Simulation summary

compound  space group  case  method  remark  result  experiment
ordered ZnTe0.5Se0.5  #8  (001)-plane biaxial strain: +1.6%  PBEsol  doubtful  lattice constant c 10.72 Å; distance from selenium to the furthest atom in its first coordination sphere 2.640 Å  -
YIr2B2  #70  -  r2SCAN  doubtful: two programs disagree under PBEsol  lattice constant c 10.79 Å  a = 5.751, b = 9.247, c = 10.832 Å (diffraction, on the paper's own axes)
Cs3RbNa2Sb2  #156  -  r2SCAN  doubtful  lattice constant c 12.42 Å  -
cinnabar CdTe  #152  (10-10)-plane biaxial strain: -1.2%  PBEsol  -  lattice constant c 10.14 Å; volumetric mass density 6.651 g/cm³; nearest-neighbor distance averaged over all atoms 2.818 Å; min. Cd–1NN distance 2.814 Å; distance from cadmium to the furthest atom in its first coordination sphere 2.832 Å; strain perpendicular to the (10-10) plane 1.293 %  unstrained CdTe (cubic, F-43m): density 5.86 g/cm³
InGaZnO4  R3m  -0.5% biaxial strain in the (10-10) plane  r2SCAN  -  lattice constant c 25.68 Å; volumetric mass density 6.381 g/cm³; nearest-neighbor distance averaged over all atoms 1.981 Å; min. In–1NN distance 2.185 Å; distance from indium to the furthest atom in its first coordination sphere 2.201 Å; strain perpendicular to the (10-10) plane 0.540 %  InGaZnO4 (amorphous): density 5.9 g/cm³ (film, X-ray reflectivity)
ordered Ga0.5Al0.5N  #123  (100)-plane biaxial strain: -2%  r2SCAN  -  lattice constant c 4.057 Å; volumetric mass density 6.045 g/cm³; nearest-neighbor distance averaged over all atoms 2.028 Å; min. N–1NN distance 2.028 Å; distance from nitrogen to the furthest atom in its first coordination sphere 2.055 Å; strain perpendicular to the (100) plane 0.782 %  -
trigonal Se  #152  (10-10)-plane biaxial strain: -1.5%  HSE06+D3  -  lattice constant c 4.827 Å; volumetric mass density 4.469 g/cm³; nearest-neighbor distance averaged over all atoms 2.344 Å; min. Se–1NN distance 2.344 Å; distance from selenium to the furthest atom in its first coordination sphere 2.344 Å  unstrained Se (hexagonal (metallic), P3121): density 4.79 g/cm³; unstrained Se (trigonal A8, P3121): a = 4.364, c = 4.959 Å (298 K)
scheelite-type ScVO4  -  (110)-plane biaxial strain: -1%  r2SCAN  -  lattice constant c 10.51 Å; volumetric mass density 4.284 g/cm³; nearest-neighbor distance averaged over all atoms 1.803 Å; min. V–1NN distance 1.717 Å; distance from vanadium to the furthest atom in its first coordination sphere 1.737 Å; strain perpendicular to the (110) plane 1.234 %  unstrained ScVO4 (I41/amd): density 3600 kg/m³
GaBP2  #115  under uniaxial strain of -1.6% in the [100] direction  r2SCAN  -  lattice constant c 5.166 Å; volumetric mass density 3.822 g/cm³; nearest-neighbor distance averaged over all atoms 2.101 Å; min. P–1NN distance 2.034 Å; distance from phosphorus to the furthest atom in its first coordination sphere 2.292 Å; mean lateral strain ε_lat 0.257 %  -
CSe2  Cmce  at 4.5 GPa  HSE06+D3  -  lattice constant c 8.712 Å; volumetric mass density 4.207 g/cm³; nearest-neighbor distance averaged over all atoms 1.685 Å; min. C–1NN distance 1.685 Å; distance from carbon to the furthest atom in its first coordination sphere 1.685 Å; volume change -32.39 %  -
Cd9Li  P4/mmm  -  r2SCAN  doubtful: two programs disagree under PBEsol  lattice constant c 20.95 Å  -
InCu2Sn4  R-3m  -1% biaxial strain in the (11-20) plane  r2SCAN  -  lattice constant c 27.62 Å; volumetric mass density 7.471 g/cm³; nearest-neighbor distance averaged over all atoms 2.737 Å; min. In–1NN distance 2.761 Å; distance from indium to the furthest atom in its first coordination sphere 3.105 Å; strain perpendicular to the (11-20) plane 1.117 %  -
Ta7Pt  #139  under uniaxial strain of -1% in the [100] direction  r2SCAN  -  lattice constant c 13.21 Å; volumetric mass density 17.39 g/cm³; nearest-neighbor distance averaged over all atoms 2.801 Å; min. Pt–1NN distance 2.820 Å; distance from platinum to the furthest atom in its first coordination sphere 2.842 Å; mean lateral strain ε_lat 0.350 %  -
beta-Sn  -  (100)-plane biaxial strain: +1.6%  r2SCAN  -  lattice constant c 3.256 Å; volumetric mass density 7.060 g/cm³; nearest-neighbor distance averaged over all atoms 3.044 Å; min. Sn–1NN distance 3.044 Å; distance from tin to the furthest atom in its first coordination sphere 3.256 Å; strain perpendicular to the (100) plane -1.901 %  unstrained Sn (white tin (β, body-centred tetragonal), I41/amd): density 7.3 g/cm³; unstrained Sn (β, I41/amd): a = 5.83, c = 3.18 Å
WO3  P4/nmm  -1.2% biaxial strain in the (100) plane  HSE06  -  lattice constant c 3.932 Å; volumetric mass density 7.041 g/cm³; nearest-neighbor distance averaged over all atoms 1.807 Å; min. W–1NN distance 1.729 Å; distance from tungsten to the furthest atom in its first coordination sphere 1.885 Å; strain perpendicular to the (100) plane 0.966 %  unstrained WO3 (P21/c): density 7.16 g/cm³ (specific gravity); unstrained WO3 (α (tetragonal), P4/nmm): a = 5.25, c = 3.915 Å (phase stable 720 to 900 C)
ThOsH6  #166  (10-10)-plane biaxial strain: +1%  r2SCAN  -  lattice constant c 11.75 Å; volumetric mass density 10.11 g/cm³; nearest-neighbor distance averaged over all atoms 1.787 Å; min. Os–1NN distance 1.685 Å; distance from osmium to the furthest atom in its first coordination sphere 1.685 Å; strain perpendicular to the (10-10) plane -0.574 %  -